DFT results

Formula	Symmetry	System	measured	Theory	Remark	Volume [Å³/atom]
Mg2Cd4BeSe7	R3m	-	-	DFT-PBEsol	-	26
GaSb-I	-	-	-	DFT (LDA)	-	28
Co4InBi	P-6m2	-	-	DFT-PBE	-	15
Zn2GaAl3O8	Cm	(001) biaxial strain, ε = +1.5%	-	DFT-PBE	-	11
Ge9Si5	R3m	(0001) biaxial strain, ε = +1.6%	-	DFT-PBEsol	-	22
Fe5Co2	Fmmm	(001) biaxial strain, ε = +1.6%	-	MACE-MPA-0 (machine-learned potential)	-	12
chalcopyrite AgInS2	I-42d	-	volume = 24.16 Å³/atom (diffraction)	DFT-PBEsol	-	24
TaWMo2S8	Imm2	(010) biaxial strain, ε = +2.4%	-	PBE+D3(BJ)	-	18
TiSiO4	Cmmm	-0.5% biaxial strain in the (001) plane	-	DFT-PBE	-	9
SrInVO4	I4mm	under 5 GPa	-	DFT-r2SCAN	doubtful: the cells may be in different spin or electronic states, so their differences needn't come from the stated change	13
HfZrN2	C2/m	-3.6% uniaxial strain along [010]	-	DFT-PBE	-	12
Mg2Zn3O5	R3m	(10-10) biaxial strain, ε = -2%	-	DFT-PBEsol	-	12
Zr3Ti4N7	C2/m	-	-	PET-OMAD-S (machine-learned potential)	-	10
α-NaAlO2	-	-	-	PET-OMat-S (machine-learned potential)	-	10
AgIn	P-6m2	-	-	MACE-MPA-0 (machine-learned potential)	-	21
ZnSiN2	P-6m2	-	-	rev-vdW-DF2	-	12
WSe3	Pm-3m	-	-	DFT-r2SCAN	-	30
Ba3HfSn2O9	P4/mmm	(001) biaxial strain, ε = -2%	-	optB88-vdW	-	14
In4SbAs3	Amm2	-	-	PET-OMat-S (machine-learned potential)	-	31
rocksalt AlN	-	-	AlN (P63mc): volume = 10.43 Å³/atom (diffraction)	r2SCAN+rVV10	-	8
GeHfO4	Cmmm	-	GeHfO4 (I41/a): volume = 10.34 Å³/atom (diffraction)	MACE-MPA-0+D3(BJ) (machine-learned potential)	-	11
Ga4PAs2Sb	Amm2	ε_[010] = +1%, uniaxial	-	GFN1-xTB (tight binding)	-	25
Heusler ScPd2In	Fm-3m	-	-	DFT-PBE	-	18
NiTi2	Fm-3m	-	NiTi2 (Fd-3m): volume = 14.94 Å³/atom (diffraction)	WC	-	16
stannite-type Cu2ZnGeTe4	-	-	-	DFT-PBEsol	-	27
body-centered cubic Tl	-	-	volume = 29.25 Å³/atom (diffraction)	PET-OMat-S (machine-learned potential)	-	31
Ca2AuN	Fm-3m	at 10 GPa	Ca2AuN (Cmcm) at ambient pressure: volume = 19.89 Å³/atom (diffraction)	DFT-r2SCAN	-	17
GaAl2	I4/mmm	under 4 GPa	-	revPBE	-	16
Ta5Ni	Cmmm	under 7.5 GPa	-	DFT-PBEsol	-	16
Zn2BVO6	R3	-	-	DFT-PBEsol	-	10
La3Sc2N5	C2/m	(001) biaxial strain, ε = +1.5%	-	DFT-PBEsol	-	16
FePtO3	Cmcm	at 4 GPa	-	DFT-PBE	-	10